Q: What does HSE give for Au substituting for Li (site 2 of 2) in hexagonal LiO [P63/mmc] (6.25% Au)?
A: The calculated largest Eg near the Fermi energy is 3.882 eV and the calculated E_LUMO − E_HOMO is 3.882 eV.
In the lab, undoped LiO (P63/mmc) shows an optical gap of 3.0 eV (powder, 295 K, UV/Vis diffuse reflectance).

Task: estimate the PET-MAD-S 1.6 (machine-learned potential) result for a (001)-oriented orthorhombic ScZr₂P surface [No. 63] (12.5 Å thick).
Answer: γ_surf 2.2 J/m²

Task: estimate the SOGGA result for monoclinic ordered Sc₀.₆₂₅Al₀.₃₇₅N [No. 10].
Answer: calculated largest Eg near the Fermi energy 0.253 eV and calculated E_LUMO − E_HOMO 0.253 eV

Task: estimate the r²SCAN result for orthorhombic AgAlSe₂ [No. 33].
Answer: electron band mass 0.16 m0

Task: estimate the r2SCAN+SOC result for a (100)-oriented tetragonal SrCuPtGe₂ surface [No. 119] (6.4 Å thick) (remark: doubtful).
Answer: DOS within ~0.2 eV of EF 0.493 states/eV per atom

Q: What does PET-MAD-S 1.6 (machine-learned potential) give for tetragonal MgSc₇Rh₂Ag₆ [No. 107]?
A: The polycrystalline transverse sound velocity is 2.296 km s⁻¹ and the Debye temperature from elastic constants is 287.9 K.

Task: estimate the OFR2 result for A15 Nb₃Sn [No. 223].
Answer: formation energy -0.2 eV per atom
As measured, NbSn0.3333 (alloy, Pm-3n) has a formation enthalpy of -21.59 kJ/mol (298 K, Knudsen effusion mass spectrometry at high temperature).

Q: What does r²SCAN give for a substitutional silicon impurity at the aluminum site (Si_Al) (site 1 of 3) in orthorhombic Sr₂MgAu₃Al₄ [No. 21] (on 1 of 12 sublattice sites)?
A: The energy of substitution is 0.5 eV.

Q: What does GGA-PBEsol give for orthorhombic IrPdCoNiSi₂ [No. 25]?
A: The mean atomic volume is 12 A^3/atom.

Q: What does PET-OMat-S (machine-learned potential) give for a neutral sodium vacancy (V_Na) (site 2 of 2) in monoclinic NaBaBO₃ [No. 12] (48-atom supercell, elemental reference states)?
A: The energy of formation is 2.6 eV.

Q: What does DFT-LDA give for a substitutional tin impurity at the arsenic site (Sn_As) in tetragonal ZrPt₅As [No. 123] (on 1 of 4 sublattice sites)?
A: The DOS within ~0.4 eV of EF is 0.399 states/eV per atom.

Q: What does GGA-PBEsol give for monoclinic La₁₀N₂O₄Se₇S [No. 8]?
A: The formation energy is -2.5 eV per atom.